Calculated properties

Compound & Space group & Case & Method & Remark & Result & measured \\
\hline
InAl4SbAs4 & Imm2 & +0.5% biaxial strain in the (001) plane & AM05 & - & theoretical E$_g$ (direct) 0.881 eV & - \\
CdZn4S3Se2 & R3m & on the lattice of MgZn4S3Se2 & r2SCAN & - & ε$_s$ 8.8 & - \\
ilmenite-type calcium tin oxide & - & uniaxial strain ∥ [11-20]: -2% & PBEsol & without LO-TO splitting & maximum zone-center phonon frequency (no LO-TO splitting) 607 cm^-1 & - \\
HfZr$_5$C & #8 & - & AM05 & - & DOS within ~0.4 eV of E$_F$ 1.014 states/eV per atom & - \\
GaAl2P3 & Imm2 & +1% biaxial strain in the (001) plane & PBEsol & - & elastic strain energy 1.612 meV per atom; average in-plane stress (σ$_{xx}$ + σ$_{yy}$)/2 (tensile > 0) 1.265 GPa & - \\
MgTaRh$_2$ & #139 & - & PET-OMat-S (machine-learned potential) & - & minimum optical phonon frequency ω$_{min}$ at the Γ point (imaginary modes negative) 131.8 cm^-1 & - \\
ZrTi & P-6m2 & 1 + 1 superlattice & HSE06 & - & theoretical band gap 0.00 eV & - \\
CsErS$_2$ & #166 & biaxial ε$_∥$ = -1.2%, (0001) plane & HSE06 & - & maximum atom-resolved spin moment 2.964 μ_B & - \\
CdZn$_4$Se$_4$Te & #160 & - & SevenNet-l3i5 (machine-learned potential) & - & minimum optical phonon frequency ω$_{min}$ at the Γ point (imaginary modes negative) 24.67 cm^-1 & - \\
W3N & P6322 & - & MS-B86bl & - & formation energy 0.09 eV per atom & - \\
Ag$_3$BiSe$_4$ & #215 & - & PBEsol & - & minimum optical phonon frequency ω$_{min}$ at the Γ point (imaginary modes negative) 27.67 cm^-1 & - \\
PtPd$_2$Cd & #123 & - & PBEsol & - & second-order elastic constant C$_{33}$ 218.0 GPa; second-order elastic constant C$_{44}$ 79.01 GPa; ν$_{VRH}$ 0.384; isotropic aggregate V$_P$ 4.240 km/s; transverse wave speed c$_T$ in a polycrystalline solid 1.839 km/s; Debye characteristic temperature from elastic data 247.6 K & - \\
α-molybdenum ditelluride & - & under 2 GPa pressure & rev-vdW-DF2 & - & minimum optical phonon frequency ω$_{min}$ at the Γ point (imaginary modes negative) 31.77 cm^-1; average κ$_L$ at 300 K 16.10 W/(m K); 300 K lattice thermal conductivity (LTC) transverse to the c axis 21.80 W/(m K); c-axis lattice thermal conductivity at 300 K 4.708 W/(m K); κ$_l$,avg (300 K, no isotope scattering) 17.20 W/(m K) & MoTe2 (P63/mmc) at ambient pressure: thermal conductivity = 2.5 W/(m K) (single crystal, along c, 300 K, TDTR), thermal conductivity = 19 W/(m K) (single crystal, in the basal plane, 300 K, beam-offset TDTR) \\
LuAgO & #129 & - & WC & - & volume per atom 16.9 Å^3/atom & - \\
AlGaSb2 & R3m & 4 + 4 superlattice & PET-MAD-S 1.6 (machine-learned potential) & - & volume per atom 29.2 Å^3/atom & - \\
Ga$_2$ZnGeO$_6$ & #146 & - & PBEsol & - & ε$_s$ 15.4 & - \\
ordered ScP$_{0.25}$As$_{0.75}$ & #65 & uniaxial strain ∥ [010]: -1.5% & HSE06 & - & DOS within ~0.2 eV of E$_F$ 0.081 states/eV per atom; elastic strain energy 2.958 meV per atom; σ (uniaxial, tension positive) -3.240 GPa & - \\
Ag$_6$P$_2$O$_6$SeS & #146 & - & PBEsol & - & theoretical band gap 0.89 eV & - \\
NaIF$_2$ & #194 & - & r2SCAN & - & volume per atom 20.8 Å^3/atom & - \\
CaRuCuSi2 & I-4m2 & - & HSE06 & - & DOS within ~0.2 eV of E$_F$ 0.444 states/eV per atom; G$_{VRH}$ 66.90 GPa; modulus of elasticity (Hill average) 168.5 GPa; second-order elastic constant C$_{11}$ 195.9 GPa; second-order elastic constant C$_{12}$ 69.15 GPa; second-order elastic constant C$_{13}$ 83.44 GPa & - \\
Ta$_3$NbCo$_4$Ge$_4$ & #215 & uniaxial strain ∥ [110]: -0.5% & MACE-MPA-0+D3(BJ) (machine-learned potential) & - & elastic strain energy 0.219 meV per atom; σ (uniaxial, tension positive) -0.917 GPa & - \\
CsRb$_2$Na$_3$Sb$_2$ & #166 & - & revTPSS & - & theoretical E$_g$ (direct) 0.527 eV & - \\
HgGaSbTe & #160 & - & PBEsol & without LO-TO splitting & maximum zone-center phonon frequency (no LO-TO splitting) 206 cm^-1 & - \\
magnesium boron nitride & #123 & uniaxial ε_[001] = +2.4%, ε$_⊥$ = 0 & DD-r²SCANH & - & theoretical band gap 2.15 eV & - \\